LaYB$_2$O$_6$ (space group P$\bar{1}$) by an estimate of Ce³⁺'s light (PBEsol ΔSCF and a learned potential's force constants) -> estimated Stokes shift of Ce³⁺ 0.16 eV, estimated width of each of Ce³⁺'s two emission bands at 300 K 176 meV